Simulation summary

crystal & symmetry & case & theory & remark & result & lab value \\
\hline
ordered Hf$_{0.75}$Zr$_{0.25}$O$_2$ & I-42m & neutral vacancy on the Hf sublattice (site 1 of 2), 24 atoms per supercell, pure elements as reference & LAK & doubtful: it includes the strain energy of another functional's geometry & formation energy 15.29 eV & - \\
InGaO$_3$ (indium gallium oxide) & R3c & - & DFT (PBE) & - & formation energy -1.64 eV/atom & - \\
Cd2MgSeTe2 & P3m1 & - & DFT (PBE) & - & hole mass (harmonic mean over directions) 0.252 m_e & - \\
MnFeAlGaF$_{10}$ & Cm & - & HSE06 hybrid DFT & - & net magnetic moment 0.64 μB/atom & - \\
PdNi5 & C2/m & (100) surface, 11.3 Å film & DFT (PBEsol) & - & net magnetic moment 0.63 μB/atom & - \\
WS$_2$ (tungsten disulfide) & P6$_3$/mmc & 2D sheet, 1 layer thick & HSE06@PBE & - & computed smallest direct gap 2.465 eV & bulk WS2 (P63/mmc): smallest direct gap 2.0 eV (300 K, A exciton transition energy, exciton binding not added) \\
ScTaB4 & Pmmm & neutral Sc vacancy, under -1.5% of biaxial strain in the (001) plane ({10-10} on the underlying hexagonal axes), 24-atom cell & DFT (PBEsol) & - & density of states within about 0.4 eV of the Fermi level 0.167 states/eV per atom & - \\
bcc Fe & Im-3m & (001) surface, 9.8 Å film & AM05 & - & net magnetic moment 2.48 μB/atom & - \\
ordered GaTe$_{0.5}$Se$_{0.25}$S$_{0.25}$ & Cm & 2D sheet, 2 ML & DFT-LDA & doubtful & ionization energy 5.36 eV & - \\
NbN (niobium nitride) & - & (11-20) thin film, thickness ~9 Å, Hf replacing the outermost Nb atoms & DFT (PBE) & - & work function 4.05 eV & - \\
NiAg$_2$Cu$_2$Al$_5$ intermetallic & Cm & (010) slab, film thickness 4.1 Å & DFT (PBE) & - & density of states within about 0.2 eV of the Fermi level 0.631 states/eV per atom & - \\
ScAl2GaO6 & R3 & neutral Sc-on-Ga antisite, 40-atom cell, from the pure elements & rev-vdW-DF2 & doubtful: it includes the strain energy of another functional's geometry & formation energy -4.20 eV & - \\
Fe$_3$Co$_2$Ni intermetallic & Cmmm & - & MACE-MPA-0 (machine-learned potential) & doubtful: it relaxed to a cell whose proportions differ from the given one's by over 8% & shear modulus (Hill average) 80.02 GPa; Young's modulus (Hill average) 210.9 GPa; Poisson's ratio (Hill average) 0.318; longitudinal speed of sound in a polycrystal 6.063 km/s; transverse speed of sound in a polycrystal 3.133 km/s; elastic Debye temperature 460.2 K & - \\
WMoN2 & P63/mmc & - & r2SCAN+SOC & - & density of states within about 0.4 eV of the Fermi level 0.379 states/eV per atom & - \\
CdO (cadmium oxide) & Fm-3m & P replacing O, sublattice concentration 1/16 & HSEsol & - & computed widest gap near the Fermi level 0.280 eV; computed gap between filled and empty levels 0.000 eV & undoped CdO (Fm-3m): optical gap 2.5 eV \\
HfSnS$_4$ (hafnium tin sulfide) & C2/m & 2D sheet, 1 layer thick & PBE+D3(BJ) & - & electron affinity 6.20 eV & - \\
ZrWC$_2$ (zirconium tungsten carbide) & P-6m2 & Hf replacing Zr, x_Hf = 11.1% & DFT (PBE) & - & density of states within about 0.4 eV of the Fermi level 0.569 states/eV per atom & - \\
IrPtGe$_2$ (iridium platinum germanide) & Pmn2$_1$ & (100) slab, film thickness 9.1 Å & DFT-LDA & - & surface energy 1.94 J/m2 & - \\
MgCdZnO$_3$ (magnesium cadmium zinc oxide) & P3m1 & - & HSE06+D3(BJ) & - & computed widest gap near the Fermi level 2.542 eV; computed gap between filled and empty levels 2.542 eV & - \\
SrAlSnH (strontium aluminum tin hydride) & P3m1 & (11-20) slab, film thickness 6.7 Å & DFT (PBEsol) & - & surface energy 0.85 J/m2 & - \\
ordered GaP$_{0.5}$As$_{0.5}$ & P3m1 & neutral vacancy on the As sublattice, 36 atoms per supercell, pure elements as reference & DFT (PBE) & doubtful: it includes the strain energy of another functional's geometry & formation energy 2.17 eV & - \\
Ta$_2$O$_5$ (tantalum pentoxide) & Pmmn & - & DFT (PBEsol) & - & computed smallest direct gap 2.916 eV & Ta2O5 (Amm2): band gap 4.0 eV (powder, diffuse reflectance) \\
MgZn$_2$O$_3$ (magnesium zinc oxide) & Pmm2 & - & r2SCAN meta-GGA & - & lattice constant a 3.232 Å; lattice constant b 9.681 Å; lattice constant c 4.525 Å & - \\
Ga$_2$NP & P3m1 & - & DFT (PBEsol) & - & volume 15.5 Å³/atom & - \\